Computed values

Formula & Symmetry & System & Functional & Remark & Result & measured \\
\hline
NiIr2Si2 & P-3m1 & - & LDA (VWN) & - & density of states N(E) averaged over approximately E$_F$ ± 0.2 eV 0.547 states/eV per atom & - \\
tetragonal AgCd$_2$AlTe$_4$ & I$\bar{4}$2m & - & MACE-MPA-0+D3(BJ) (machine-learned potential) & - & ΔE$_f$ -0.3 eV/atom & - \\
orthorhombic InGa$_4$P$_2$As$_3$ & Imm2 & -1.5% isotropic strain within the (001) plane & r²SCAN & - & electron effective mass m* 0.08 mₑ & - \\
orthorhombic Li$_8$SnPbO$_8$ & Amm2 & - & r²SCAN & - & volume 11 Å³ per atom & - \\
monoclinic Ni$_3$Co$_2$ & C2/c & - & GGA-PBEsol & without LO-TO splitting & top zone-centre optical mode 311 cm-1 & - \\
trigonal Sr$_3$In$_3$Ge$_2$TaO$_{14}$ & P321 & - & r²SCAN & - & volume 15 Å³ per atom & - \\
Ge2TeSe6 & C2/m & on the lattice of Sn2TeSe6 & rev-vdW-DF2 & - & theoretical energy band gap 0.0 eV & - \\
cubic Pb$_7$SnSe$_8$ & Fm$\bar{3}$m & +0.5% isotropic strain within the (001) plane & GFN1-xTB (tight binding) & - & volume 26 Å³ per atom & - \\
FeCo2Sn & P4/mmm & -1.6% biaxial strain in the (001) plane & PBEsol+SOC & - & theoretical energy band gap 0.0 eV & - \\
cubic LuAg$_7$O$_{12}$ & Im$\bar{3}$ & - & SevenNet-l3i5 (machine-learned potential) & without LO-TO splitting & top zone-centre optical mode 510 cm-1 & - \\
UFeS3 & Cmcm & - & DFT-LDA & - & density of states N(E) averaged over approximately E$_F$ ± 0.2 eV 1.344 states/eV per atom; electron spin polarization in an energy window around E$_F$ 84.42 %; max. atomic spin moment m$_s$ 1.550 μB & - \\
trigonal BaScP$_2$O$_8$ & P$\bar{3}$m1 & - & HSE & doubtful: it includes the strain energy of another functional's geometry & ΔE$_f$ -2.7 eV/atom & - \\
orthorhombic CsUCuSe$_3$ & Cmcm & +1.5% isotropic strain within the (100) plane & r²SCAN & - & total magnetic moment per atom 0.3 μB per atom & - \\
hexagonal Ti$_2$CuAl$_3$ & P6$_3$/mmc & - & GGA-PBEsol & - & volume 15 Å³ per atom & - \\
tetragonal Ir$_5$Pt & P4/mmm & - & r2SCAN+rVV10 & - & theoretical energy band gap 0.0 eV & - \\
Sr8Ir4CoCu3 & R3m & - & DFT-LDA & - & total magnetic moment per atom 0.1 μB per atom & - \\
orthorhombic Ca$_3$Ni$_2$O$_5$ & Cmmm & - & PBEsol+DMFT & - & theoretical energy band gap 0.7 eV & - \\
LaInHgS3 & Cmcm & +1% uniaxial strain along [100] & GGA-PBEsol & - & volume 27 Å³ per atom & - \\
CsCrSe2 & R-3m & - & GGA-PBEsol & - & softest optical mode frequency at q = 0 (negative if unstable) 61.12 cm-1 & - \\
orthorhombic Nb$_2$PtPd$_3$ & Pmm2 & +1.5% isotropic strain within the (100) plane & GGA-PBEsol & - & density of states N(E) averaged over approximately E$_F$ ± 0.2 eV 0.604 states/eV per atom; total energy per atom referenced to zero strain 8.455 meV/atom; mean in-plane stress (negative in compression) 6.071 GPa & - \\
orthorhombic PdCuAuIn & Pmmm & - & PET-OMat-S (machine-learned potential) & - & softest optical mode frequency at q = 0 (negative if unstable) 67.49 cm-1 & - \\
Ti3Ru2Cu & P-3m1 & on the lattice of Ti3Co2Cu & r²SCAN & - & density of states N(E) averaged over approximately E$_F$ ± 0.2 eV 0.524 states/eV per atom & - \\
rhombohedral AgYS$_2$ & R3m & - & HSEsol & - & electron effective mass m* 0.58 mₑ & - \\
Ca2SnO4 & Pnma & - & r2SCAN+rVV10 & doubtful: it includes the strain energy of another functional's geometry & ΔE$_f$ -2.7 eV/atom & - \\
rhombohedral BaCdSn$_2$O$_6$ & R32 & - & HSE & - & theoretical energy band gap 2.5 eV & - \\
hexagonal OsO$_2$F$_4$ & P6$_1$ & +1.5% isotropic strain within the (0001) plane & r2SCAN+D3(BJ) & - & unit-cell edge length a 4.974 Å; lattice constant c 27.02 Å; D$_{calc}$ 5.133 g cm⁻³; mean nearest-neighbor separation 1.793 Å; shortest center-to-vertex distance in the Os coordination polyhedron 1.680 Å; largest Os–ligand distance in the first coordination shell 1.910 Å & - \\
monoclinic Mg$_3$Pt$_2$Sn$_4$ & C2/m & - & TPSS & - & density of states N(E) averaged over approximately E$_F$ ± 0.2 eV 0.360 states/eV per atom & - \\
tetragonal YHfCoGe$_2$ & I$\bar{4}$m2 & - & MACE-MPA-0 (machine-learned potential) & - & B$_0$ 105 GPa & - \\
tetragonal Ce$_3$Ni$_2$B$_2$N$_3$ & I4/mmm & -1% isotropic strain within the (001) plane & r²SCAN & - & volume 13 Å³ per atom & unstrained Ce3Ni2B2N3 (I4/mmm): volume = 13.01 Å³/atom (diffraction) \\
rhombohedral Ca$_2$MnBr$_6$ & R$\bar{3}$ & - & PBEsol+SOC & - & total magnetic moment per atom 0.6 μB per atom & - \\
GaAl3P2As2 & Amm2 & -2.4% biaxial strain in the (010) plane, other dimensions held & GFN1-xTB (tight binding) & - & total energy per atom referenced to zero strain 13.48 meV/atom; mean in-plane stress (negative in compression) -4.372 GPa & - \\
hexagonal Mn$_2$Ir$_3$Ge & P6$_3$/mmc & - & GGA-PBEsol & not the ground state & density of states N(E) averaged over approximately E$_F$ ± 0.4 eV 0.776 states/eV per atom; electron spin polarization in an energy window around E$_F$ 14.31 %; Hill-averaged shear modulus G$_H$ 39.49 GPa; aggregate Young's modulus Y (VRH) 111.4 GPa; single-crystal elastic constant C11 321.4 GPa; single-crystal elastic constant C12 168.3 GPa & - \\